Calculated properties

1. Ti13Ni2 [P-1], Mo substituting for Ti (next to 3 Ni and 11 Ti), 7.69% Mo: PBEsol density of states N(E) averaged over approximately EF ± 0.4 eV 1.344 states/eV per atom
2. (100)-oriented orthorhombic MgZn2Se2Te surface [No. 44], t_film = 8.3 Å: HSE06 valence band maximum below the vacuum level 6.3 eV
3. Be6Hg2Mg3ZnTe12 [Cm]: HSEsol reciprocal of the direction-averaged inverse hole effective mass 0.422 m_0
4. (100)-oriented orthorhombic Ag3PSe4 surface [No. 31], t_film = 11.8 Å: HSE12 (remark: doubtful: it includes the strain energy of another functional's geometry) surface formation energy 0.2 J/m²
5. Ca-Mg-Y compound CaMgY2, (110)-oriented slab, ≈8-Å-thick layer with the outermost Ca substituted by Ba, indices in the ordered crystal's lattice basis: EV93 density of states N(E) averaged over approximately EF ± 0.2 eV 1.689 states/eV per atom
6. cubic indium germanide (In2Ge) [No. 225]: r2SCAN (remark: doubtful) density of states N(E) averaged over approximately EF ± 0.2 eV 0.229 states/eV per atom
7. hexagonal MgZnSSe [No. 186]: r2SCAN calculated widest gap in the density of states around EF 2.579 eV, calculated energy of the lowest unoccupied state relative to the highest occupied state 2.579 eV
8. monoclinic strontium bismuth oxide (Sr2Bi2O5) [No. 11], Bi-site Zn (site 2 of 2), 1/8 substitution: HSE06 substitution energy 1.5 eV
9. trigonal hafnium titanium selenide (Hf2TiSe6) [No. 162]: rVV10 frequency of the lowest Γ-point optical mode (negative values denote imaginary frequencies) 52.34 cm^-1
10. (100)-oriented orthorhombic YTaN2O surface [No. 62], t_film = 8.5 Å: PBEsol surface formation energy 1.8 J/m²
11. (110)-oriented tetragonal Hf-Zr-Ag compound HfZrAg2 surface [No. 99], t_film = 12.1 Å: v2-sregTM work function φ 4.3 eV
12. (001)-oriented orthorhombic Hf-Zr-In compound HfZr5In6 surface [No. 71], t_film = 19.8 Å: HSE06 calculated band gap 0.0 eV
13. tetragonal Zr-Ru-Zn compound Zr2RuZn [No. 123]: PET-MAD-S 1.6 (machine-learned potential) frequency of the lowest Γ-point optical mode (negative values denote imaginary frequencies) 96.27 cm^-1
14. rhombohedral Ba-Mg-Pd-Zn compound BaMgPdZn [No. 160], Mg-site Cd, 1/8 substitution: r2SCAN density of states N(E) averaged over approximately EF ± 0.4 eV 0.527 states/eV per atom
15. Sr-Ca-Ag compound SrCaAg2, (110)-oriented slab, ~11 Å thick, outermost Ca replaced by Ba: PBEsol work function φ 2.3 eV
16. trigonal titanium aluminum oxide (Ti6Al2O) [No. 164], (0001) surface plane, t_film = 4.6 Å: vdW-DF-C09 (remark: doubtful: it includes the strain energy of another functional's geometry) surface formation energy 2.6 J/m²
17. ScAu3 [Pmmn], (100) surface, 4.8 Å film: LDA density of states N(E) averaged over approximately EF ± 0.2 eV 0.507 states/eV per atom
18. tetragonal Y-Ag-In compound Y5Ag2In [No. 140], neutral In monovacancy, calculated in a cell of 32 atoms: PBEsol density of states N(E) averaged over approximately EF ± 0.4 eV 1.215 states/eV per atom
19. (110)-oriented tetragonal Mo-Ru-Cu compound Mo2RuCu surface [No. 99], t_film = 9.0 Å: HISS calculated band gap 0.0 eV
20. Ti5Ru4Al [P4/mmm], neutral Al vacancy, 40-atom cell, from the pure elements: r2SCAN+D3(BJ) (remark: doubtful: it includes the strain energy of another functional's geometry) energy of formation 2.1 eV
21. monoclinic InAlPSb [No. 11], neutral P-on-Sb antisite defect, supercell size: 32 atoms, reference: pure elements: r2SCAN energy of formation -0.3 eV
22. orthorhombic Ti-Nb compound Ti5Nb [No. 38]: r2SCAN+D3(BJ)-ATM (remark: doubtful: it includes the strain energy of another functional's geometry) formation energy from the elements 0.1 eV per atom
23. rhombohedral cesium potassium zinc antimonide (Cs2K2ZnSb2) [No. 166], neutral Zn monovacancy, supercell size: 28 atoms, reference: pure elements: PBEsol energy of formation 0.9 eV
24. rhombohedral In2Al6As3Sb5 [No. 160], Sb-site Si (site 5 of 5), 1/15 substitution: GAM (remark: doubtful: it includes the strain energy of another functional's geometry) substitution energy 1.0 eV
25. monoclinic TaSn2S3Se3 [No. 8]: r2SCAN+D3(BJ) (remark: doubtful: the average over energy may be far from the value at the Fermi level itself, and can even change the other way) density of states N(E) averaged over approximately EF ± 0.4 eV 0.243 states/eV per atom
26. Au2InGa2 [P63/mmc], neutral In vacancy, 30-atom cell: r2SCAN density of states N(E) averaged over approximately EF ± 0.4 eV 0.366 states/eV per atom
27. rhombohedral Sc2SbS [No. 166]: r2SCAN+rVV10+SOC (remark: doubtful: it includes the strain energy of another functional's geometry) formation energy from the elements -1.6 eV per atom
28. tetragonal barium lutetium oxide (Ba3Lu2O6) [No. 139], (101) surface plane, t_film = 12.6 Å: r2SCAN+rVV10 surface formation energy 0.9 J/m²
29. cubic Hf-Ir-Zn compound HfIr2Zn [No. 225], Zn-site Li, 1/8 substitution: r2SCAN+SOC (remark: doubtful) density of states N(E) averaged over approximately EF ± 0.4 eV 0.165 states/eV per atom
30. gamma′-GaSe: HSE06+D3(BJ) cell volume per atom 24 Å^3/atom; vs expt.: GaSe (P63/mmc): volume 24.13 Å³/atom (diffraction)
31. (110)-oriented cubic Nb-Co-Cu compound NbCo2Cu surface [No. 225], t_film = 8.2 Å: r2SCAN surface formation energy 2.5 J/m²
32. (11-20)-oriented trigonal MgZn3Se3Te surface [No. 156], t_film = 10.3 Å: PET-OMAD-S (machine-learned potential) surface formation energy 0.3 J/m²